Computed values

compound  space group  case  theory  remark  result  measured
CuO  P42/mmc  on the lattice of AgO  PBEsol  without LO-TO splitting  highest phonon wavenumber at q = 0 (without LO–TO splitting) 338 cm-1  unstrained CuO (monoclinic (tenorite), C2/c): highest zone-centre phonon 625 cm⁻¹ (powder, 300 K, Raman spectroscopy)
ordered In1.5Ga0.5O3  R3  -  r2SCAN  -  calculated band gap Eg 1.73 eV  -
WSSe  P-3m1  -  optB88-vdW  -  calculated smallest valence-to-conduction band gap at the same k-point 1.191 eV  WSSe (alloy, P63/mmc): optical gap 1.77 eV (1 layer, micro-photoluminescence peak)
SnTiBa2O6  P4/mmm  under an applied pressure of 6 GPa  r2SCAN  doubtful  directionally averaged hole effective mass (harmonic mean) 1.439 mₑ  -